{"formula": "Heusler TiCo₂Al", "sg": "No. 225", "xc": "LDA", "remark": "doubtful: it includes the strain energy of another functional's geometry", "formation energy [eV/atom]": -0.67, "experimental value": "formation enthalpy = -220 kJ/mol (powder, 298 K, high-temperature direct synthesis calorimetry)"}